{"compound": "monoclinic lead cadmium selenide (PbCdSe2)", "space_group": "Cm", "method": "r2SCAN+rVV10", "remark": "doubtful: it includes the strain energy of another functional's geometry", "formation enthalpy [eV/atom]": -0.55}
{"compound": "HfMn", "space_group": "Pm-3m", "method": "AM05", "remark": "doubtful: the cell isn't fully relaxed", "V/N [A^3/atom]": 15.2}
{"compound": "monoclinic copper indium gallium oxide (Cu2InGaO4)", "space_group": "P2/m", "method": "MACE-MPA-0+D3(BJ) (machine-learned potential)", "minimum optical phonon frequency ω_min at the Γ point (imaginary modes negative) [cm^-1]": 77.60}
{"compound": "trigonal VWS3Te", "space_group": "P3m1", "method": "PBE+D3(BJ)", "density of electronic states g(E) within roughly 0.2 eV on either side of the Fermi level [states/eV per atom]": 0.415, "spin polarization near EF [%]": -47.58, "largest local spin magnetic moment μ_spin [Bohr magnetons]": 0.615}
{"compound": "wurtzite gallium arsenide", "system": "+1.2% biaxial strain in the (0001) plane", "experimental value": "unstrained GaAs (F-43m): volume = 22.59 Å³/atom (diffraction)", "method": "DFT (LDA)", "V/N [A^3/atom]": 22.6}
{"compound": "LiSrCrF6", "space_group": "P-31c", "method": "PBE+U", "formation enthalpy [eV/atom]": -3.52}
{"compound": "BiAlO3", "space_group": "R3m", "method": "GLLB-SC", "effective mass of electrons [mₑ]": 0.35}
{"compound": "tetragonal hafnium tantalum oxide (HfTaO4)", "space_group": "I-4m2", "system": "at 12 GPa", "method": "DFT-PBEsol", "V/N [A^3/atom]": 12.1}
{"compound": "PbZnSe2", "space_group": "P3m1", "system": "at 2 GPa", "method": "PET-OMAD-S (machine-learned potential)", "V/N [A^3/atom]": 27.7}
{"compound": "monoclinic GeSi5N8", "space_group": "Pm", "method": "DFT-PBE", "remark": "doubtful: it includes the strain energy of another functional's geometry", "formation enthalpy [eV/atom]": -0.90}
{"compound": "orthorhombic intermetallic PbSn", "space_group": "F222", "system": "-1% biaxial strain in the (100) plane", "method": "DFT-PBEsol", "longest Pb–X distance (X = first-shell neighbor) [Å]": 3.232, "lattice strain perpendicular to the (100) planes [%]": 0.842}
{"compound": "orthorhombic SnZnPAs", "space_group": "Pmm2", "method": "DFT-r2SCAN", "remark": "without LO-TO splitting", "highest phonon wavenumber at q = 0 (without LO–TO splitting) [cm^-1]": 319}
{"compound": "BaSr2Hf3O9", "space_group": "P4/mmm", "method": "DFT-PBEsol", "remark": "without LO-TO splitting", "highest phonon wavenumber at q = 0 (without LO–TO splitting) [cm^-1]": 803}
{"compound": "Mo2S3Se", "system": "sheet, +1% biaxial strain in its plane", "method": "HSE06@PBE", "remark": "doubtful", "ionisation energy [eV]": 6.14}
{"compound": "cubic perovskite cesium lead fluoride", "system": "+1.5% biaxial strain in the (001) plane", "experimental value": "unstrained CsPbF3 (Pm-3m): density = 6 g/cm³", "method": "DFT-PBE", "density ρ [g/cm^3]": 5.475, "⟨dNN⟩ [Å]": 2.664, "shortest Cs–neighbor distance in the first coordination shell [Å]": 3.480, "longest Cs–X distance (X = first-shell neighbor) [Å]": 3.517, "lattice strain perpendicular to the (001) planes [%]": -0.657}
{"compound": "Hf2ZrTi2S10", "system": "sheet, +0.5% uniaxial strain in its plane, at right angles to a shortest lattice vector", "method": "DFT-PBEsol", "EA [eV]": 5.55}